Calculated properties

## HfNF (No. 216)
DFT (LDA) results
static ε$_r$: 27.0

## CuAu-ordered Ga2PAs (P-4m2), -1% biaxial strain in the (100) plane
GFN1-xTB (tight binding) results
cell volume per atom: 22.9 Å³ per atom

## cubic SrTiO3 (Pm-3m), -1.2% uniaxial strain along [111]
DFT (LDA) results
cell volume per atom: 11.4 Å³ per atom
measured: unstrained SrTiO3 (Pm-3m): volume 11.85 Å³/atom (diffraction)

## ruthenium cobalt nickel silicide (RuCo$_2$NiSi$_8$) (No. 10)
SevenNet-l3i5 (machine-learned potential) results
bulk elastic modulus: 162 GPa

## SnWS$_2$Se$_2$ (No. 156)
r2SCAN+rVV10 results
remark: without LO-TO splitting
highest-frequency Γ mode without LO–TO splitting: 365 cm-1

## strontium calcium chromium oxide (SrCaCr$_2$O$_4$) (No. 139)
SevenNet-0 (machine-learned potential) results
remark: not the ground state
cell volume per atom: 13.7 Å³ per atom

## TaNbV$_4$ intermetallic (No. 216)
SevenNet-0 (machine-learned potential) results
bulk elastic modulus: 208 GPa

## calcium zinc oxide (CaZnO$_2$) (No. 156)
MACE-MPA-0 (machine-learned potential) results
cell volume per atom: 15.2 Å³ per atom

## Ga$_5$Sb$_4$Bi (No. 8)
PET-OMat-S (machine-learned potential) results
minimum optical phonon frequency ω$_{min}$ at the Γ point (imaginary modes negative): 27.75 cm-1

## Zn$_3$SSe$_2$ (No. 156), uniaxial strain ∥ [1$\bar{1}$00]: +0.5%
DFT (PBEsol) results
static ε$_r$: 10.0

## V$_2$SnGeH$_2$ (No. 25)
DFT (PBE) results
cell volume per atom: 12.0 Å³ per atom

## Nb$_2$CSi (No. 59), at a pressure of 12 GPa
DFT (PBE) results
a-axis length: 3.057 Å
b lattice parameter: 4.685 Å
lattice parameter c: 7.509 Å
density: 6.976 g/cm³
mean distance to the closest neighbouring atom: 2.219 Å
shortest Nb nearest-neighbour distance: 2.096 Å

## lead germanide (PbGe$_3$) (No. 187), keeping the SnGe$_3$ lattice
DFT (PBEsol) results
remark: doubtful: differences from other cells or methods may come from unequal k-meshes, smearings or other settings; without LO-TO splitting
highest-frequency Γ mode without LO–TO splitting: 278 cm-1

## TiSiC$_2$ (No. 186), biaxial ε$_∥$ = +1%, (0001) plane
DFT (PBE) results
cell volume per atom: 12.0 Å³ per atom

## RhCo7 (C2/m), -2% uniaxial strain along [001]
DFT (PBEsol) results
cell volume per atom: 10.8 Å³ per atom

## Zn$_2$STe (No. 160)
DFT (PBE) results
elastic tensor component C$_{33}$: 105.1 GPa
elastic tensor component C$_{44}$: 22.35 GPa
Poisson's ratio (Voigt–Reuss–Hill average): 0.289
polycrystalline longitudinal sound velocity: 4.223 km s⁻¹
transverse elastic wave velocity in the polycrystal: 2.301 km s⁻¹
elastic-constant Debye temperature T$_D$: 262.3 K

## CaMnBi2 (P4/nmm), +3.6% biaxial strain in the (100) plane, other dimensions held
DFT (PBEsol) results
DOS near E$_F$ (about ±0.2 eV): 0.335 states/eV per atom
maximum site-projected spin moment: 3.740 Bohr magnetons
average in-plane stress (tensile positive): 2.741 GPa
measured: unstrained CaMnBi2 (P4/nmm): ordered moment 3.73 μB (for Mn, 10 K, neutron powder diffraction)

## tin germanide (SnGe$_3$) (No. 164), biaxial ε$_∥$ = +0.8%, (0001) plane
DFT (PBEsol) results
cell volume per atom: 26.0 Å³ per atom

## Mg2ZrO4 (Imma)
MACE-MPA-0 (machine-learned potential) results
minimum optical phonon frequency ω$_{min}$ at the Γ point (imaginary modes negative): 73.27 cm-1

## Mn$_3$Pt intermetallic (No. 115), biaxial ε$_∥$ = -2.25%, (001) plane
DFT (LDA) results
net magnetization: 0.00 μB/atom

## Ge$_5$C$_3$ (No. 25)
DFT (LDA) results
formation energy per atom: 0.53 eV atom⁻¹

## Si2N2O (Cmc21), +1.2% uniaxial strain along [100]
DFT (LDA) results
minimum optical phonon frequency ω$_{min}$ at the Γ point (imaginary modes negative): 179.3 cm-1
average high-frequency dielectric constant: 3.370
static refractive index n(0) averaged over directions: 1.836
measured: unstrained Si2N2O (sinoite, Cmc21): refractive index 1.855 (at 589 nm, middle principal value)

## Zn$_4$ZrSb$_2$As$_2$ (No. 123), biaxial ε$_∥$ = -3%, (001) plane
PET-OMAD-S (machine-learned potential) results
strain energy: 12.31 meV atom⁻¹
average in-plane stress (tensile positive): -3.043 GPa

## scheelite-type AgTcO$_4$ (No. 88)
B3LYP results
computed E$_g$^dir: 3.018 eV